{"formula": "Rb2Li8Be2O7", "sg": "Cm", "xc": "DFT-PBE", "energy of formation [eV/atom]": -1.9}
{"formula": "BaYCo2O5", "sg": "P4/mmm, #123", "xc": "r²SCAN+U", "energy of formation [eV/atom]": -2.4, "observed": "formation enthalpy = -2044 kJ/mol (with 5.018 oxygen atoms per formula unit, at 298 K, by solution calorimetry)"}
{"formula": "La2FeGaO6", "sg": "P21/c, #14", "xc": "r²SCAN+U", "energy of formation [eV/atom]": -2.9}
{"formula": "Ca2CoNi3", "sg": "P63/mmc, #194", "xc": "DFT-r2SCAN", "net moment [μB/atom]": 0.4}
{"formula": "RbGeCl3", "sg": "R3c, #161", "xc": "DFT-HSE06", "calculated band gap [eV]": 2.7, "observed": "RbGeCl3 (P21/m): optical gap = 3.9 eV (powder, UV-visible absorption edge)"}
{"formula": "beta-NaFeO2-type MgSiN2", "xc": "DFT-PBE", "energy of formation [eV/atom]": -1.1}
{"formula": "TaOsIrZn", "sg": "F-43m, #216", "xc": "DFT-PBE", "bulk modulus [GPa]": 258}
{"formula": "LiBeN", "sg": "P21/c, #14", "xc": "DFT-r2SCAN", "calculated least direct gap [eV]": 3.33}
{"formula": "MnF4", "sg": "P-1, #2", "xc": "DFT-HSE06", "volume [Å³/atom]": 13}
{"formula": "Hf2IrGe", "sg": "Amm2", "xc": "DFT-r2SCAN", "calculated band gap [eV]": 0.0}
{"formula": "Eu2RhPd", "sg": "Fm-3m, #225", "xc": "DFT-r2SCAN", "largest atomic moment [μB]": 6.69, "magnetisation [T]": 0.00, "size of the spin polarisation at Fermi level [%]": 0.0, "lead of parallel spins over the best other order [meV per magnetic atom]": -8}
{"formula": "Mg2Rh2IrBi", "sg": "P-3m1, #164", "xc": "DFT-r2SCAN", "density [g/cm³]": 11.32, "cohesive energy [eV/atom]": 4.28, "states at Fermi level [per eV per atom]": 0.51}
{"formula": "Sr2CrTcO6", "sg": "P4/mmm, #123", "xc": "DFT-r2SCAN", "net moment [μB/atom]": 0.0}
{"formula": "Cs2Li2SiO4", "sg": "P-1", "xc": "DFT-r2SCAN", "net moment [μB/atom]": 0.0}
{"formula": "Tm3TiBi5", "sg": "P63/mcm, #193", "xc": "r²SCAN+rVV10", "density [g/cm³]": 11.28, "states at Fermi level [per eV per atom]": 0.339}
{"formula": "AgHgMnCl5", "sg": "Cc, #9", "xc": "r²SCAN+rVV10", "net moment [μB/atom]": 0.0}
{"formula": "Rb2AgF", "sg": "R-3m", "xc": "DFT-HSE06", "calculated least direct gap [eV]": 1.72}
{"formula": "CsCo2S3", "sg": "Cmcm, #63", "xc": "DFT-r2SCAN", "volume [Å³/atom]": 25}
{"formula": "HfVAl", "sg": "Cmcm, #63", "xc": "DFT-PBE", "volume [Å³/atom]": 17}
{"formula": "Er2CoPa4O14", "sg": "C2/m, #12", "xc": "r²SCAN+U", "remark": "4f moments left out", "largest atomic moment [μB]": 2.72, "magnetisation [T]": 0.00, "lead of parallel spins over the best other order [meV per magnetic atom]": -1.1}
{"formula": "LaPd3Si2", "sg": "Imma", "xc": "DFT-r2SCAN", "largest atomic moment [μB]": 0.10, "magnetisation [T]": 0.03, "size of the spin polarisation at Fermi level [%]": 0.0, "lead of parallel spins over the best other order [meV per magnetic atom]": 10}
{"formula": "SrIr2Be2", "sg": "I4/mmm, #139", "xc": "DFT-PBE", "volume [Å³/atom]": 16}
{"formula": "TlBiO2", "sg": "C2/c, #15", "xc": "DFT-PBE", "energy of formation [eV/atom]": -1.0}
{"formula": "Fe2Sn3S6", "sg": "P31m, #157", "xc": "DFT-r2SCAN", "volume [Å³/atom]": 24}
{"formula": "B82-Zr2Al", "xc": "DFT-r2SCAN", "volume [Å³/atom]": 21}
{"formula": "Sc3Sb", "sg": "Pm-3m, #221", "xc": "DFT-PBE", "energy of formation [eV/atom]": -0.5}
{"formula": "BaSi2S5", "sg": "P-421c, #114", "xc": "DFT-r2SCAN", "density [g/cm³]": 2.31, "energy above competing phases [meV/atom]": 80, "cohesive energy [eV/atom]": 4.47}
{"formula": "NiB", "sg": "P213, #198", "xc": "DFT-PBE", "net moment [μB/atom]": 0.0}
{"formula": "TlH2SI", "sg": "Pmma, #51", "xc": "r²SCAN+rVV10", "calculated band gap [eV]": 2.5}
{"formula": "Cs2SnF6", "sg": "P-3m1", "xc": "DFT-r2SCAN", "bulk modulus [GPa]": 25}
{"formula": "SiHCl3", "sg": "P63", "xc": "r²SCAN+rVV10", "net moment [μB/atom]": 0.0}
{"formula": "RbZnIn2P3", "sg": "P42/mmc", "xc": "DFT-HSE06", "calculated least direct gap [eV]": 1.17}